First-principles data

Compound; Space group; System; lab value; Theory; Remark; Result
MgCNi3; Pm-3m; -; -; r²SCAN; -; V/N 11 Å^3/atom
Mg₄TiSiO₈; F-43m; -; -; PBE0; -; computed minimum direct band gap 7.256 eV
Mg₄TeSSe₂; Pm; -; -; PBEsol; -; formation energy from the elements -1.1 eV per atom
Hf₃Zr₃O₂; C2; (001) plane strained biaxially by +2%; -; PBEsol; -; "DOS near EF (about ±0.2 eV) 0.654 states/eV per atom; E_strained − E_unstrained 11.22 meV/atom; average in-plane stress (tensile positive) 5.305 GPa"
ZrLi; P4/nmm; -; -; LDA (VWN); -; "DOS near EF (about ±0.2 eV) 0.762 states/eV per atom; average Fermi velocity 2.505 10⁵ m/s"
In₂Al₃P₅; Imm2; (100) plane strained biaxially by -1%; -; HSE06@PBE; -; computed minimum direct band gap 1.942 eV
WSTe; -; sheet; -; revPBE+SOC; doubtful; EA 4.4 eV
HgInGaTe₄; I-4; +2.25% (001) biaxial strain, out-of-plane dimension fixed; -; PBE; -; me* 0.08 m₀
TiWO5; Pm; at 7.5 GPa; -; PBEsol; -; V/N 11 Å^3/atom
SnSi₃O₈; P3; (0001) plane strained biaxially by -3%; -; PBEsol; -; "harmonic average of the effective mass of holes over crystal directions 2.232 m₀; E_strained − E_unstrained 6.557 meV/atom; average in-plane stress (tensile positive) -1.817 GPa"
Ga5P4Sb; Imm2; -; -; PBE; -; formation energy from the elements -0.3 eV per atom
GaAl₅P₃As₃; P3m1; (0001) plane strained biaxially by -1%; -; r²SCAN+rVV10; -; me* 0.33 m₀
Al2NP; P-6m2; -; -; PBE+D3(BJ); without LO-TO splitting; ω_max(Γ) 744 1/cm
Hf₂TiN₃; I4/mmm; -; -; PBEsol; -; "DOS near EF (about ±0.2 eV) 0.339 states/eV per atom; direction-averaged Drude plasma frequency 7.208 eV; intraband plasma energy for polarisation parallel to the basal plane 8.285 eV; Drude ħω_p (c-axis component) 4.311 eV; direction-averaged ρλ 7.835 10⁻¹⁶ Ω m²; ρ0λ within the basal plane 6.141 10⁻¹⁶ Ω m²"
ZnGaPS; R3m; -; -; r²SCAN; -; computed band gap 2.3 eV
HfTaW₂Si₄; Pmmm; -; -; PBE; -; computed band gap 0.0 eV
FeCoPdNi; Pmmm; -; -; SevenNet-0 (machine-learned potential); -; V/N 12 Å^3/atom
Ge5Sn; P2/m; +1.2% biaxial strain in the (001) plane; -; GFN1-xTB (tight binding); -; V/N 26 Å^3/atom
Au₄Al₅Sn₃; P-42m; -; -; PET-OMat-S (machine-learned potential); -; "Hill shear modulus 20.85 GPa; Hill Young's modulus EH 57.59 GPa; elastic stiffness coefficient c11 109.1 GPa; elastic stiffness coefficient c12 71.31 GPa; elastic stiffness coefficient c13 67.05 GPa; elastic stiffness coefficient c33 100.4 GPa"
In₃GaO₆; R3; (0001) plane strained biaxially by -1.2%; -; PET-OMAD-S (machine-learned potential); -; V/N 12 Å^3/atom
MgZn4O5; P63mc; -; -; PBEsol; -; "D_calc 5.122 g/cm3; mean nearest-neighbour (NN) spacing 1.973 Å; lattice parameter a 3.248 Å; unit cell dimension c 25.95 Å"
Zr₂CSi; R-3m; -; -; PBEsol; -; lowest zone-centre optic mode frequency (negative when imaginary) 158.2 1/cm
rock-salt HfN; Fm-3m; -; shear modulus = 141 GPa (isotropic average), Young's modulus = 411 GPa (rock salt), Debye temperature = 421 K (B1, calorimetric, computed per mole of metal atoms only, low-temperature specific heat), C11 = 679 GPa (rock salt); PBEsol; -; "DOS near EF (about ±0.4 eV) 0.288 states/eV per atom; Hill shear modulus 168.8 GPa; Hill Young's modulus EH 423.0 GPa; polycrystalline transverse sound velocity 3.470 km s⁻¹; ΘD (elastic) 509.7 K; elastic stiffness coefficient c11 518.8 GPa"
Ge₃Br₂I₄; P-3m1; (0001) plane strained biaxially by -2%; -; optB88-vdW; -; "E_strained − E_unstrained 4.190 meV/atom; average in-plane stress (tensile positive) -0.977 GPa"
rock-salt YSb; Fm-3m; at 6 GPa; YSb (Fm-3m) at ambient pressure: volume = 29.28 Å³/atom (diffraction); PBEsol; -; V/N 26 Å^3/atom
wurtzite SiGe; P6₃mc; (11-20) plane strained biaxially by +1.2%; Si0.5Ge0.5 (alloy, amorphous): optical gap = 1.43 eV (film, hydrogenated a-Si,Ge:H, about 50 at.% Ge, magnetron sputtered, Tauc plot); PBE0; -; computed band gap 1.6 eV
Sn₃S₅Se; Cm; -; -; PBE+D3(BJ); -; formation energy from the elements -0.5 eV per atom
dicobalt phosphide; Fm-3m; -; -; optB86b-vdW; -; incompressibility 232 GPa
Ru₃Ni₅Ge₂Si₂; P3m1; -; -; MACE-MPA-0 (machine-learned potential); -; V/N 12 Å^3/atom
rhombohedral antimony; -; (0001) plane strained biaxially by +1.2%; unstrained Sb (R-3m): highest zone-centre phonon = 150.8 cm⁻¹ (single crystal, 290 K, femtosecond pump-probe reflectivity); PBE; without LO-TO splitting; ω_max(Γ) 140 1/cm
nickel disilicide; Fm-3m; -; -; PET-MAD-S 1.6 (machine-learned potential); -; "Hill shear modulus 85.74 GPa; Hill Young's modulus EH 219.6 GPa; elastic stiffness coefficient c11 262.4 GPa; elastic stiffness coefficient c12 119.2 GPa; elastic stiffness coefficient c44 96.72 GPa"
rutile MoO2; P42/mnm; -; MoO2 (monoclinic, P21/c): highest zone-centre phonon = 740 cm⁻¹ (film, Raman spectroscopy); MACE-MPA-0 (machine-learned potential); without LO-TO splitting; ω_max(Γ) 602 1/cm